monoclinic ZrYBa$_{2}$O$_{6}$ in C2/m by SCAN -> electronic density of states near the Fermi level (within about 0.2 eV) 1.027 states/eV per atom
rock-salt VC in Fm-3m by DFT (PBEsol) -> electronic density of states near the Fermi level (within about 0.2 eV) 0.550 states/eV per atom, mean carrier speed at the Fermi energy 4.783 10⁵ m/s, energy relative to the Cmcm phase -422.2 meV per atom
cubic CaMg in Pm$\bar{3}$m by DFT-LDA -> electronic density of states near the Fermi level (within about 0.2 eV) 0.896 states/eV per atom, arithmetic mean of the Voigt and Reuss shear moduli 15.60 GPa, polycrystalline Young's modulus (Hill) 39.61 GPa, C$_{11}$ 37.20 GPa, C$_{12}$ 24.40 GPa, C$_{44}$ 27.88 GPa
tetragonal NiPt$_{3}$Fe$_{4}$ in I4/mmm by SOGGA11 -> electronic density of states near the Fermi level (within about 0.2 eV) 0.695 states/eV per atom, spin polarization near the Fermi level -33.76 %, largest atomic spin magnetic moment 2.747 μB
TaMnPd6 in P4/mmm by r2SCAN+SOC -> electronic density of states near the Fermi level (within about 0.2 eV) 0.295 states/eV per atom, largest atomic spin magnetic moment 4.200 μB, maximum absolute local orbital moment 0.010 μB
Nb5In3 in Cmmm, on the lattice of Hf5In3 by r2SCAN-L -> electronic density of states near the Fermi level (within about 0.2 eV) 0.873 states/eV per atom
tetragonal Sn$_{2}$TiLiO$_{6}$ in I4/m by v2-sregTM -> electronic density of states near the Fermi level (within about 0.2 eV) 0.242 states/eV per atom
tetragonal AuTa in P4/mmm by r2SCAN meta-GGA -> electronic density of states near the Fermi level (within about 0.2 eV) 0.594 states/eV per atom, mean carrier speed at the Fermi energy 6.810 10⁵ m/s, arithmetic mean of the Voigt and Reuss shear moduli 80.97 GPa, polycrystalline Young's modulus (Hill) 215.4 GPa, C$_{11}$ 319.6 GPa, C$_{12}$ 140.9 GPa
tetragonal GaPtLaN in P4/nmm, uniaxially strained by +2.4% along [100] by optB88-vdW -> electronic density of states near the Fermi level (within about 0.2 eV) 0.334 states/eV per atom
Ba2WAgO6 in C2/m by r2SCAN meta-GGA -> electronic density of states near the Fermi level (within about 0.2 eV) 0.228 states/eV per atom
tetragonal Ga$_{4}$ZnCd$_{3}$Sr$_{2}$ in P$\bar{4}$m2 by WC (remark: doubtful) -> electronic density of states near the Fermi level (within about 0.2 eV) 0.338 states/eV per atom
Sr2Rh2Pt in Immm by r2SCAN meta-GGA -> electronic density of states near the Fermi level (within about 0.2 eV) 0.706 states/eV per atom
orthorhombic manganese tetraboride in Pnnm, +1% isotropic strain within the (100) plane by MS0 -> electronic density of states near the Fermi level (within about 0.2 eV) 0.097 states/eV per atom, spin polarization near the Fermi level -16.26 %, largest atomic spin magnetic moment 0.643 μB
tetragonal GaNi$_{6}$Ta in P4/mmm by HSE06 hybrid DFT -> electronic density of states near the Fermi level (within about 0.2 eV) 0.130 states/eV per atom
trigonal YCa$_{2}$Se$_{3}$ in P$\bar{3}$m1, constrained to the Ca$_{2}$YS$_{3}$ lattice by HISS -> electronic density of states near the Fermi level (within about 0.2 eV) 0.183 states/eV per atom, arithmetic mean of the Voigt and Reuss shear moduli 54.81 GPa, polycrystalline Young's modulus (Hill) 139.5 GPa, C$_{11}$ 172.5 GPa, C$_{12}$ 54.87 GPa, C$_{13}$ 79.42 GPa
monoclinic dimolybdenum trisulfide in P2$_{1}$/m, +0.75% isotropic strain within the (001) plane by GFN1-xTB (tight binding) (remark: doubtful: it relaxed to a cell whose proportions differ from the given one's by over 8%) -> electronic density of states near the Fermi level (within about 0.2 eV) 0.276 states/eV per atom, strain energy per atom 0.995 meV per atom, ⟨σ$_{∥}$⟩ (tension positive) 1.144 GPa
BaZrPd2Sb2 in P-3m1, -1.5% biaxial strain in the (0001) plane by MS-PBEl -> electronic density of states near the Fermi level (within about 0.2 eV) 0.482 states/eV per atom, strain energy per atom 6.450 meV per atom, ⟨σ$_{∥}$⟩ (tension positive) -2.757 GPa
Y3PtAg2 in P4/mmm by DFT (PBEsol) -> electronic density of states near the Fermi level (within about 0.2 eV) 0.752 states/eV per atom, arithmetic mean of the Voigt and Reuss shear moduli 35.98 GPa, polycrystalline Young's modulus (Hill) 94.90 GPa, C$_{11}$ 136.2 GPa, C$_{12}$ 64.52 GPa, C$_{13}$ 65.85 GPa
MAX-phase GaV$_{2}$C, +1.2% isotropic strain within the (10$\bar{1}$0) plane by r2SCAN meta-GGA -> electronic density of states near the Fermi level (within about 0.2 eV) 0.579 states/eV per atom, strain energy per atom 4.205 meV per atom, ⟨σ$_{∥}$⟩ (tension positive) 4.695 GPa
tetragonal AgZr$_{2}$Hf in P4/mmm, -2% isotropic strain within the (110) plane by OFR2 -> electronic density of states near the Fermi level (within about 0.2 eV) 0.799 states/eV per atom, mean carrier speed at the Fermi energy 2.930 10⁵ m/s, strain energy per atom 8.083 meV per atom, ⟨σ$_{∥}$⟩ (tension positive) -3.143 GPa
trigonal Mg$_{3}$Rh$_{2}$ in P$\bar{3}$m1 by r2SCAN meta-GGA -> electronic density of states near the Fermi level (within about 0.2 eV) 0.348 states/eV per atom
cubic Zn$_{6}$NiMn in Fm$\bar{3}$m by DFT (PBEsol) (remark: not the ground state) -> electronic density of states near the Fermi level (within about 0.2 eV) 0.491 states/eV per atom, spin polarization near the Fermi level -14.70 %, largest atomic spin magnetic moment 2.258 μB
tetragonal PbGaV$_{4}$ in P4/mmm by WC -> electronic density of states near the Fermi level (within about 0.2 eV) 0.679 states/eV per atom
Mn2PtPd in Pmmm by N12 (remark: not the ground state) -> electronic density of states near the Fermi level (within about 0.2 eV) 0.606 states/eV per atom, mean carrier speed at the Fermi energy 4.287 10⁵ m/s, spin polarization near the Fermi level -46.04 %, largest atomic spin magnetic moment 3.699 μB; vs expt.: Mn2PtPd (alloy, P4/mmm): ordered moment 4.09 μB (for Mn, 296 K, neutron powder diffraction)
rhombohedral argentous oxide in R$\bar{3}$m, (0001) in-plane biaxial strain of +3.6%, no out-of-plane cell relaxation by r2SCAN+rVV10 -> electronic density of states near the Fermi level (within about 0.2 eV) 0.668 states/eV per atom
orthorhombic Al$_{2}$CuIr in Cmme, under 6 GPa pressure by optB88-vdW -> electronic density of states near the Fermi level (within about 0.2 eV) 0.082 states/eV per atom
rhombohedral RhCaF$_{6}$ in R$\bar{3}$ by DFT (PBEsol) -> electronic density of states near the Fermi level (within about 0.2 eV) 0.915 states/eV per atom, spin polarization near the Fermi level -98.63 %, largest atomic spin magnetic moment 0.530 μB
tetragonal Al$_{3}$Mo$_{2}$ in I4/mmm by rMS-RPBEl (remark: doubtful) -> electronic density of states near the Fermi level (within about 0.2 eV) 0.497 states/eV per atom
monoclinic TlAgSr$_{2}$ in P2$_{1}$/m by DFT (PBEsol) -> electronic density of states near the Fermi level (within about 0.2 eV) 0.866 states/eV per atom, arithmetic mean of the Voigt and Reuss shear moduli 5.61 GPa, polycrystalline Young's modulus (Hill) 15.63 GPa, ν$_{VRH}$ 0.393, speed of sound (longitudinal, polycrystalline) 2.272 km/s, isotropic aggregate V$_{S}$ 0.954 km/s
hexagonal AlRhMg$_{2}$ in P6$_{3}$/mmc by HSE06 hybrid DFT -> electronic density of states near the Fermi level (within about 0.2 eV) 0.471 states/eV per atom
cubic AlAg$_{2}$Ti in Fm$\bar{3}$m, constrained to the TiCu$_{2}$Al lattice by MS2 -> electronic density of states near the Fermi level (within about 0.2 eV) 0.452 states/eV per atom, mean carrier speed at the Fermi energy 4.742 10⁵ m/s
Lu2Pt5Si2 in P4/mmm by DFT (PBEsol) -> electronic density of states near the Fermi level (within about 0.2 eV) 0.330 states/eV per atom, arithmetic mean of the Voigt and Reuss shear moduli 69.45 GPa, polycrystalline Young's modulus (Hill) 185.3 GPa, C$_{11}$ 252.9 GPa, C$_{12}$ 129.1 GPa, C$_{13}$ 157.0 GPa